{"formula": "cesium telluride (Cs2Te3)", "sg": "#71", "xc": "DFT-HSE06", "calculated least direct gap [eV]": 1.34, "calculated band gap with spin-orbit coupling [eV]": 1.23}
{"formula": "BaSrZrSnO6", "sg": "#129", "xc": "DFT-HSE06", "calculated least direct gap [eV]": 4.23, "calculated band gap with spin-orbit coupling [eV]": 4.24}
{"formula": "Th3AsN3", "sg": "#148", "xc": "DFT-HSE06", "calculated least direct gap [eV]": 1.12, "density [g/cm³]": 8.95, "energy above competing phases [meV/atom]": -4}
{"formula": "Lu2Te4O11", "sg": "#15", "xc": "DFT-HSE06", "calculated least direct gap [eV]": 4.68}
{"formula": "ordered Cd0.2Zn0.8Te", "sg": "#82", "xc": "DFT-HSE06", "calculated least direct gap [eV]": 2.13, "calculated band gap with spin-orbit coupling [eV]": 1.82}
{"formula": "Al2SiTe", "sg": "#122", "xc": "r2SCANh", "calculated least direct gap [eV]": 1.70, "calculated band gap with spin-orbit coupling [eV]": 1.58, "density [g/cm³]": 3.31, "energy above competing phases [meV/atom]": 33}
{"formula": "rhombohedral perovskite BiAlO3", "xc": "rev-vdW-DF2", "calculated least direct gap [eV]": 2.98}
{"formula": "AlSiP3", "sg": "Pnma", "xc": "DFT-HSE06", "calculated least direct gap [eV]": 1.90}
{"formula": "gold aluminum tungsten oxide (AuAl7W12O48)", "sg": "#1", "xc": "DFT-HSE06", "calculated least direct gap [eV]": 3.16}
{"formula": "FeGa2F9", "sg": "P-3m1", "xc": "HSEsol", "calculated least direct gap [eV]": 5.31, "calculated band gap with spin-orbit coupling [eV]": 5.28, "density [g/cm³]": 3.79}
{"formula": "B2S2O9", "sg": "#5", "xc": "DFT-HSE06", "calculated least direct gap [eV]": 9.37}
{"formula": "mercury beryllium telluride (Hg2BeTe3)", "sg": "#44", "xc": "DFT-HSE06", "calculated least direct gap [eV]": 0.99, "calculated band gap with spin-orbit coupling [eV]": 0.75}
{"formula": "CuGa3As2Se2", "sg": "P-4m2", "xc": "DFT-HSE06", "calculated least direct gap [eV]": 1.04}
{"formula": "silver mercury indium telluride (Ag3Hg2In3Te8)", "sg": "#81", "xc": "r2SCAN+rVV10", "calculated least direct gap [eV]": 0.27}
{"formula": "ordered ZnTe0.75Se0.25", "sg": "#121", "xc": "DFT-HSE06", "calculated least direct gap [eV]": 2.22, "calculated band gap with spin-orbit coupling [eV]": 1.95}
{"formula": "Pb4(CO3)I6·H2O", "sg": "#11", "xc": "DFT-HSE06", "calculated least direct gap [eV]": 3.11}
{"formula": "layered LiRhO2", "xc": "DFT-HSE06", "calculated least direct gap [eV]": 3.40, "calculated band gap with spin-orbit coupling [eV]": 3.40}
{"formula": "intermetallic Ba3Sn2", "sg": "#96", "xc": "DFT-HSE06", "calculated least direct gap [eV]": 0.92, "calculated band gap with spin-orbit coupling [eV]": 0.70, "density [g/cm³]": 5.37, "energy above competing phases [meV/atom]": -2}
{"formula": "barium lutetium oxide (Ba3Lu4O9)", "sg": "#146", "lab value": "band gap 5.64 eV (powder, diffuse reflectance)", "xc": "DFT-HSE06", "calculated least direct gap [eV]": 5.03}
{"formula": "MgSbF5", "sg": "C2/c", "xc": "r2SCAN+rVV10", "calculated least direct gap [eV]": 4.93}
{"formula": "Si2ON2", "sg": "Cmc21", "xc": "DFT-r2SCAN", "calculated least direct gap [eV]": 5.61}
{"formula": "Ge4SiS6", "sg": "#9", "xc": "DFT-HSE06", "calculated least direct gap [eV]": 2.31}
{"formula": "ordered Mg0.4Cd0.6Se", "sg": "#36", "xc": "DFT-HSE06", "calculated least direct gap [eV]": 2.35, "density [g/cm³]": 4.65, "energy above competing phases [meV/atom]": 2}
{"formula": "Ni2SiO4", "sg": "#62", "lab value": "density 4.917 g/cm³ (olivine, X-ray density)", "xc": "DFT-HSE06", "calculated least direct gap [eV]": 5.17, "density [g/cm³]": 4.90, "energy above competing phases [meV/atom]": -11}
{"formula": "tetragonal GeO2", "lab value": "band gap 4.6 eV (rutile, single crystal, spectroscopic ellipsometry), band gap 4.68 eV (rutile, 10 K, optical absorption)", "xc": "DFT-HSE06", "calculated least direct gap [eV]": 3.74, "calculated band gap with spin-orbit coupling [eV]": 3.74}
{"formula": "radium strontium titanium oxide (RaSrTi2O6)", "sg": "#123", "xc": "DFT-HSE06", "calculated least direct gap [eV]": 3.37, "density [g/cm³]": 6.74, "energy above competing phases [meV/atom]": 25}
{"formula": "lead selenide (PbSe3)", "sg": "#11", "xc": "DFT-HSE06", "calculated least direct gap [eV]": 0.34, "calculated band gap with spin-orbit coupling [eV]": 0.14}
{"formula": "titanium vanadium oxide (TiV2O4)", "sg": "#65", "xc": "DFT-HSE06", "calculated least direct gap [eV]": 1.38}
{"formula": "calcium magnesium titanium oxide (CaMgTi2O6)", "sg": "#146", "xc": "DFT-r2SCAN", "calculated least direct gap [eV]": 4.01}
{"formula": "strontium gallium nitride (Sr3Ga2N4)", "sg": "#15", "lab value": "Sr3Ga2N4 (orthorhombic): density 5.204 g/cm³ (calculated from X-ray cell)", "xc": "DFT-HSE06", "calculated least direct gap [eV]": 2.77, "calculated band gap with spin-orbit coupling [eV]": 2.77, "density [g/cm³]": 5.42, "energy above competing phases [meV/atom]": 14}
{"formula": "lead oxide (Pb3O5)", "sg": "#64", "xc": "DFT-HSE06", "calculated least direct gap [eV]": 1.93}
{"formula": "calcium magnesium telluride (Ca3MgTe4)", "sg": "#65", "xc": "DFT-HSE06", "calculated least direct gap [eV]": 2.45}